Within DFT-PBEsol, rock-salt HfC (Fm-3m) is found to have a N(E) within ~0.2 eV of E_F of 0.145 states/eV per atom, an intraband plasma frequency ω_p (isotropic average) of 3.542 eV and a direction-averaged ρλ of 27.30 10⁻¹⁶ Ω m².
Within DFT (LDA), ZnTe (ε_biax = -3.6% in the (001) plane) is found to have an average electron effective mass of 0.08 m_0. In experiments on unstrained ZnTe (F-43m), the electron mass is 0.13 m_e.
B2 RuAl (Pm-3m) (+1.6% uniaxial strain along [110], other dimensions held) was studied in DFT-PBEsol, where its λ_e-ph equals 0.379 and its electron mean free path at 300 K equals 8.368 nm.
Mg3ZnO4 (Pm-3m) (-2% biaxial strain in the (001) plane) was studied in DFT-r2SCAN, where its average electron effective mass equals 0.31 m_0.